{"compound": "body-centered cubic Al", "method": "PBEsol", "density of states within about 0.2 eV of the Fermi level [states/eV per atom]": 0.417, "mean Fermi velocity [10⁵ m/s]": 16.38}
{"compound": "HfTeSe", "space_group": "P3m1", "method": "LDA", "density of states within about 0.2 eV of the Fermi level [states/eV per atom]": 0.216, "mean Fermi velocity [10⁵ m/s]": 3.972}
{"compound": "Ni3Pt3FePd", "space_group": "P-4m2", "method": "PBE", "density of states within about 0.2 eV of the Fermi level [states/eV per atom]": 0.951, "spin polarisation near the Fermi level [%]": -44.32, "largest spin moment on one atom [μB]": 3.098}
{"compound": "VMnAs2Br2", "space_group": "Pm", "method": "r2SCAN", "remark": "doubtful", "density of states within about 0.2 eV of the Fermi level [states/eV per atom]": 0.282, "spin polarisation near the Fermi level [%]": 49.00}
{"compound": "FeCo2", "space_group": "P-3m1", "method": "rVV10", "density of states within about 0.2 eV of the Fermi level [states/eV per atom]": 1.040, "mean Fermi velocity [10⁵ m/s]": 2.985, "spin polarisation near the Fermi level [%]": -58.57, "largest spin moment on one atom [μB]": 2.416}
{"compound": "NbSbBr", "space_group": "P3m1", "system": "-0.5% biaxial strain in the (0001) plane", "method": "r²SCAN+rVV10", "density of states within about 0.2 eV of the Fermi level [states/eV per atom]": 0.583, "mean Fermi velocity [10⁵ m/s]": 4.005}
{"compound": "NiAs", "space_group": "P6_3/mmc", "system": "starting from the wurtzite structure", "method": "PBEsol", "remark": "doubtful", "density of states within about 0.2 eV of the Fermi level [states/eV per atom]": 0.723, "mean Fermi velocity [10⁵ m/s]": 5.282}
{"compound": "Sn4Ge3Pb3", "space_group": "Imm2", "method": "PBEsol", "density of states within about 0.2 eV of the Fermi level [states/eV per atom]": 0.186}
{"compound": "InMg", "space_group": "P4/mmm", "system": "biaxially strained by +1% in the (110) plane", "method": "PBE", "density of states within about 0.2 eV of the Fermi level [states/eV per atom]": 0.422, "mean Fermi velocity [10⁵ m/s]": 12.54, "energy relative to the unstrained cell [meV/atom]": 1.056, "mean in-plane stress, positive in tension [GPa]": 0.769}
{"compound": "Ni2CoIrSi4", "space_group": "Pm", "method": "BLYP", "density of states within about 0.2 eV of the Fermi level [states/eV per atom]": 0.351}
{"compound": "FeCu", "space_group": "P-6m2", "method": "PBE", "density of states within about 0.2 eV of the Fermi level [states/eV per atom]": 0.785, "mean Fermi velocity [10⁵ m/s]": 3.817, "spin polarisation near the Fermi level [%]": -31.22, "largest spin moment on one atom [μB]": 2.263, "measured": "Fe0.5Cu0.5 (alloy, Fm-3m): ordered moment = 2.35 μB (for Fe, low-temperature saturation magnetization)"}
{"compound": "CuSnO2", "system": "sheet, +0.75% biaxial strain in its plane", "method": "PBEsol", "remark": "doubtful", "density of states within about 0.2 eV of the Fermi level [states/eV per atom]": 0.282}
{"compound": "ZrHf2Lu", "space_group": "Pmm2", "method": "PBEsol", "density of states within about 0.2 eV of the Fermi level [states/eV per atom]": 0.781, "mean Fermi velocity [10⁵ m/s]": 2.859, "shear modulus (Hill average) [GPa]": 55.34, "Young's modulus (Hill average) [GPa]": 138.0, "Poisson's ratio (Hill average)": 0.247, "longitudinal speed of sound in a polycrystal [km/s]": 3.817}
{"compound": "TaScC2", "space_group": "P6_3/mmc", "system": "biaxially strained by -1% in the (11-20) plane", "method": "PBE", "density of states within about 0.2 eV of the Fermi level [states/eV per atom]": 0.149, "energy relative to the unstrained cell [meV/atom]": 3.557, "mean in-plane stress, positive in tension [GPa]": -4.811}
{"compound": "ordered TaAs0.5P0.5", "space_group": "Imm2", "system": "biaxially strained by -3% in the (001) plane", "method": "PBE", "density of states within about 0.2 eV of the Fermi level [states/eV per atom]": 0.134, "energy relative to the unstrained cell [meV/atom]": 34.40, "mean in-plane stress, positive in tension [GPa]": -11.11}
{"compound": "CuLa", "space_group": "Pm-3m", "method": "PBEsol", "density of states within about 0.2 eV of the Fermi level [states/eV per atom]": 1.046, "mean Fermi velocity [10⁵ m/s]": 4.616, "shear modulus (Hill average) [GPa]": 18.38, "Young's modulus (Hill average) [GPa]": 49.96, "elastic constant C11 [GPa]": 77.12, "elastic constant C12 [GPa]": 50.16}
{"compound": "WMoN2", "space_group": "P63/mmc", "method": "PBEsol", "density of states within about 0.2 eV of the Fermi level [states/eV per atom]": 0.355}
{"compound": "CuMg", "space_group": "P4mm", "method": "PBEsol", "remark": "doubtful", "density of states within about 0.2 eV of the Fermi level [states/eV per atom]": 0.329}
{"compound": "ReWS3Se", "space_group": "P3m1", "method": "PBE+D3(BJ)", "density of states within about 0.2 eV of the Fermi level [states/eV per atom]": 0.463, "spin polarisation near the Fermi level [%]": 18.97, "largest spin moment on one atom [μB]": 0.473}
{"compound": "B1 ScN", "system": "+1.2% axial strain in the [110] direction", "method": "PBE", "density of states within about 0.2 eV of the Fermi level [states/eV per atom]": 0.020, "energy relative to the unstrained cell [meV/atom]": 1.911, "uniaxial stress, positive in tension [GPa]": 4.415}
{"compound": "PbGe", "space_group": "R-3m", "method": "LDA (VWN)", "density of states within about 0.2 eV of the Fermi level [states/eV per atom]": 0.572, "mean Fermi velocity [10⁵ m/s]": 7.256}
{"compound": "Sn3In2Au3", "space_group": "Pm", "method": "PBE", "density of states within about 0.2 eV of the Fermi level [states/eV per atom]": 0.431}
{"compound": "WNb4C5", "space_group": "R-3m", "system": "at the lattice parameters of Zr4WC5", "method": "PBEsol", "density of states within about 0.2 eV of the Fermi level [states/eV per atom]": 0.491}
{"compound": "WO2", "space_group": "Fm-3m", "system": "under 6 GPa pressure", "method": "LDA", "density of states within about 0.2 eV of the Fermi level [states/eV per atom]": 1.364, "mean Fermi velocity [10⁵ m/s]": 2.196}
{"compound": "ordered GaP0.5Sb0.5", "space_group": "P3m1", "method": "PBEsol", "density of states within about 0.2 eV of the Fermi level [states/eV per atom]": 0.056}
{"compound": "AgCsF3", "space_group": "I4/mcm", "system": "+2.4% biaxial strain in (001), no Poisson relaxation", "method": "vdW-DF-cx", "density of states within about 0.2 eV of the Fermi level [states/eV per atom]": 0.249, "energy relative to the unstrained cell [meV/atom]": 5.645, "mean in-plane stress, positive in tension [GPa]": 2.102}
{"compound": "tetragonal MoSi2", "method": "PBE", "density of states within about 0.2 eV of the Fermi level [states/eV per atom]": 0.084}
{"compound": "Al2CuTi", "space_group": "R3m", "method": "LDA", "density of states within about 0.2 eV of the Fermi level [states/eV per atom]": 0.579}
{"compound": "Cd3SeTe2", "space_group": "P-3m1", "method": "revTPSS", "density of states within about 0.2 eV of the Fermi level [states/eV per atom]": 0.287}
{"compound": "CuCa2O2Br2", "system": "two-dimensional (2D) nanosheet", "method": "PBE", "density of states within about 0.2 eV of the Fermi level [states/eV per atom]": 0.125}
{"compound": "Ni6MnV", "space_group": "Pmm2", "method": "PW91", "density of states within about 0.2 eV of the Fermi level [states/eV per atom]": 0.816, "spin polarisation near the Fermi level [%]": -0.27, "largest spin moment on one atom [μB]": 2.929}
{"compound": "GeZnO2", "space_group": "P4/nmm", "method": "WC", "density of states within about 0.2 eV of the Fermi level [states/eV per atom]": 0.150}